Calculations on AuCrS2 (P2/c) with r2SCAN (remark: not the ground state) yield a directional harmonic mean hole mass ⟨1/mh*⟩⁻¹ of 0.417 m0, an arithmetic mean of the Voigt and Reuss shear moduli of 36.36 GPa, a Hill-averaged Young's modulus of 95.89 GPa, a maximum local spin moment of 2.885 μB, a Poisson's ratio (Hill) of 0.319 and a polycrystalline longitudinal elastic wave velocity vl of 4.445 km/s.
Calculations on Zn2Cd2SeTe3 (No. 115) with PBEsol yield a directional harmonic mean hole mass ⟨1/mh*⟩⁻¹ of 0.152 m0, an arithmetic mean of the Voigt and Reuss shear moduli of 17.85 GPa, a Hill-averaged Young's modulus of 47.66 GPa, a C11 of 77.09 GPa and a C12 of 26.58 GPa.
With LDA, we obtain for monoclinic CBr4 (at p = 2 GPa) a directional harmonic mean hole mass ⟨1/mh*⟩⁻¹ of 4.655 m0.
With r²SCAN+D3(BJ), we obtain for C5H8Te3 (No. 15) a directional harmonic mean hole mass ⟨1/mh*⟩⁻¹ of 1.276 m0.
Calculations on C22F14 (No. 14) (biaxial ε∥ = -2%, (010) plane) with r²SCAN+rVV10 yield a directional harmonic mean hole mass ⟨1/mh*⟩⁻¹ of 2.013 m0.
Calculations on Cs2HgSe2 (C2/m) with PBEsol yield a directional harmonic mean hole mass ⟨1/mh*⟩⁻¹ of 0.776 m0.
Calculations on monoclinic benzene (C6H6) (P21/c) (at 3 GPa) with r²SCAN+rVV10 (remark: doubtful) yield a directional harmonic mean hole mass ⟨1/mh*⟩⁻¹ of 1.963 m0.
Calculations on InLaSe2 (No. 160) with r2SCAN yield a directional harmonic mean hole mass ⟨1/mh*⟩⁻¹ of 0.341 m0.
With r2SCAN, we obtain for AgBi3O6 (P2/m) (on the lattice of CuBi3O6) (remark: doubtful) a directional harmonic mean hole mass ⟨1/mh*⟩⁻¹ of 3.807 m0.
Calculations on Cu4Mg2SiGeS6Se2 (No. 8) with LAK yield a directional harmonic mean hole mass ⟨1/mh*⟩⁻¹ of 0.728 m0.
Calculations on TaAlN2O (No. 99) (at p = 10 GPa) with WC (remark: doubtful) yield a directional harmonic mean hole mass ⟨1/mh*⟩⁻¹ of 1.123 m0.
Calculations on SnF4 (C2/c) with r²SCAN+D3(BJ) yield a directional harmonic mean hole mass ⟨1/mh*⟩⁻¹ of 1.686 m0.
Calculations on Al4GaSbAs4 (No. 44) with PBEsol yield a directional harmonic mean hole mass ⟨1/mh*⟩⁻¹ of 0.299 m0.
Calculations on 2H-WSe2 (+1.12% shear, axes [11-20] and [1-100]) with r²SCAN+rVV10 yield a directional harmonic mean hole mass ⟨1/mh*⟩⁻¹ of 0.828 m0, an elastic strain energy of 0.645 meV atom⁻¹ and a shear stress τ of 0.890 GPa. Experiment gives WSe2 (single layer, P63/mmc) a hole mass of 0.54 m_e (monolayer, film, ARPES).
Calculations on SnZr2S6 (No. 164) (biaxial ε∥ = -2.4%, (0001) plane) with r²SCAN+D3(BJ) yield a directional harmonic mean hole mass ⟨1/mh*⟩⁻¹ of 0.405 m0, an elastic strain energy of 14.75 meV atom⁻¹ and a ⟨σ∥⟩ (tension positive) of -4.421 GPa.
With r²SCAN+D3(BJ), we obtain for ZrTeClI (No. 160) a directional harmonic mean hole mass ⟨1/mh*⟩⁻¹ of 0.846 m0.
With LDA, we obtain for Sn3Si2GeN8 (No. 8) (at p = 10 GPa) a directional harmonic mean hole mass ⟨1/mh*⟩⁻¹ of 0.710 m0.
With r2SCAN, we obtain for Ga4SrBaO8 (No. 1) a directional harmonic mean hole mass ⟨1/mh*⟩⁻¹ of 1.375 m0.
With r2SCAN, we obtain for Ga2Sr2Se5 (No. 46) a directional harmonic mean hole mass ⟨1/mh*⟩⁻¹ of 0.589 m0.
With r2SCAN, we obtain for BiCaSe2Br (No. 12) (biaxial ε∥ = +0.75%, (001) plane) a directional harmonic mean hole mass ⟨1/mh*⟩⁻¹ of 1.948 m0, an elastic strain energy of 0.615 meV atom⁻¹ and a ⟨σ∥⟩ (tension positive) of 0.475 GPa.
Calculations on C10H6Cl2N2S2 (No. 2) (at p = 3 GPa) with rVV10 yield a directional harmonic mean hole mass ⟨1/mh*⟩⁻¹ of 3.806 m0.
With r²SCAN+D3(BJ), we obtain for AsCl5 (No. 14) a directional harmonic mean hole mass ⟨1/mh*⟩⁻¹ of 3.545 m0.
Calculations on Cd8SeTe7 (No. 25) (lattice parameters set to Hg8SeTe7 values) with PBEsol yield a directional harmonic mean hole mass ⟨1/mh*⟩⁻¹ of 0.128 m0.
Calculations on C4H3N3 (No. 7) (+1.5% [001] uniaxial strain) with N12 (remark: doubtful) yield a directional harmonic mean hole mass ⟨1/mh*⟩⁻¹ of 7.100 m0.